orthorhombic Fr2Na2TeSe (Imma, No. 74) / HSE06 hybrid DFT / computed band gap 2.41 eV
tetragonal vanadium pentafluoride (P4/n, No. 85), at 3 gigapascals / evGW@r2SCAN / computed band gap 9.22 eV
kesterite copper zinc germanium sulfide, -1.5% biaxial strain parallel to (110) / r2SCAN meta-GGA / computed band gap 1.08 eV [measured: unstrained Cu2ZnGeS4 (I-4): band gap 2.25 eV (single crystal, spectroscopic ellipsometry at room temperature)]
β-SeO2 (Pmc21), -1.6% biaxial strain in the (001) plane / HSE06+D3(BJ) / computed band gap 5.36 eV
rhombohedral ordered Rb0.8Li0.2H (R-3m, No. 166) / r2SCAN meta-GGA / computed band gap 3.24 eV
MgB2GeN4 (I-42m), -2.4% uniaxial strain along [100] / DFT (PBEsol) / computed band gap 2.83 eV
HfScAu8Zn2 (P-1), at 4.5 GPa / HSE06 hybrid DFT / computed band gap 0.00 eV
Ti2NiAg (P4/mmm), on the lattice of Sc2NiAg / HSE06 hybrid DFT / computed band gap 0.00 eV
tetragonal Ni4Ga3Ge (P4/mmm, No. 123) / HSE06 hybrid DFT / computed band gap 0.00 eV
orthorhombic ZnSiPAs (I212121, No. 24) / vdW-DF-cx / computed band gap 1.15 eV
MgPbSn2S3Se (Pm) / MN15 (remark: doubtful) / computed band gap 1.49 eV
orthorhombic La2CuSbS5 (Ima2, No. 46) / HSE06 hybrid DFT / computed band gap 2.47 eV [measured: band gap 2.06 eV]